Simulation summary

PaCa2Si6 (R3m) | r²SCAN (remark: the magnetic order is undecided) | maximum atomic magnetic moment μ_max 0.51 Bohr magnetons | saturation magnetisation μ_0M_s 0.00 T | abs((N_↑ − N_↓)/(N_↑ + N_↓)) at EF 0.0 % | energy by which FM order is favored over the best competing order -1 meV per magnetic atom
CsTaF6 (Fm-3m) | r²SCAN | K0 11 GPa
Al3LaC3 (P6_3/mmc) | r²SCAN+D3 | ρ_calc 4.56 g/cm3 | decomposition energy ΔEd (compound minus competing phases) 25 meV per atom | Fermi-level density of states 0.062 per eV per atom
CaCsCl3 (R-3c) | DD-r²SCANH with spin-orbit coupling | difference between the lowest direct and fundamental band gaps (E_dir − Eg) in DD-r2SCANH 0.00 eV
FeCl (F-43m) | r²SCAN+U+rVV10 | ρ_calc 3.66 g/cm3 | decomposition energy ΔEd (compound minus competing phases) 638 meV per atom
Tl4Pb3Se3S2 (R-3m) | r²SCAN+rVV10 | average volume per atom 29.7 Å³ per atom
AlScSi2O7 (C2) | r²SCAN | average volume per atom 10.4 Å³ per atom
ZrLi2F6 (R-3) | HSE06+D3 | calculated band-gap energy 8.77 eV
AuYbSi (P6_3/mmc) | r²SCAN | E_form -0.78 eV per atom
Li3SbSe4 (I-42m) | HSE | calculated minimum direct band gap 2.54 eV | ρ_calc 3.75 g/cm3 | decomposition energy ΔEd (compound minus competing phases) -8 meV per atom
MnCa2As2 (Ibam) | r²SCAN | ρ_calc 3.94 g/cm3 | decomposition energy ΔEd (compound minus competing phases) -26 meV per atom | cohesive energy 3.80 eV per atom
YTeCl (Pmmn) | an optimally tuned hybrid (PBE-based) | tuned fraction of short-range exact exchange 34.9 % | WF spread Ω for the orbital used to tune the hybrid 3.19 Å²
AgLiO (I4/mmm) | r²SCAN+rVV10 | total magnetic moment per atom 0.00 μ_B/atom
Fe4CoLiO8 (R3m) | r²SCAN | maximum atomic magnetic moment μ_max 3.57 Bohr magnetons | saturation magnetisation μ_0M_s 1.19 T
AuAg2SbS3 (Cc) | HSE | calculated band-gap energy 1.96 eV
Cd2Mg2BaTe5 (P-4m2) | GGA-PBEsol | ρ_calc 5.10 g/cm3
CoRb4O2F3 (P4/nmm) | r²SCAN | average volume per atom 19.3 Å³ per atom
Y3Zn (Pm-3m) | r²SCAN | E_form 0.00 eV per atom
Pb3Pd6Na5 (Cm) | r²SCAN | ρ_calc 7.67 g/cm3 | cohesive energy 3.00 eV per atom | Fermi-level density of states 0.35 per eV per atom
scheelite TaGdO4 | r²SCAN | average volume per atom 12.8 Å³ per atom [expt.: TaGdO4 (P2/c): volume 12.61 Å³/atom (diffraction)]
BeAlO(BO3) (P21) | HSE | E_form -2.65 eV per atom
HgAgSI (P222_1) | HSE | calculated minimum direct band gap 1.46 eV
V3MgO6 (P1) | r²SCAN+U | E_form -2.61 eV per atom
Al2Ti5B4 (Immm) | r²SCAN | ρ_calc 4.27 g/cm3 | decomposition energy ΔEd (compound minus competing phases) 23 meV per atom | cohesive energy 5.80 eV per atom | Fermi-level density of states 0.45 per eV per atom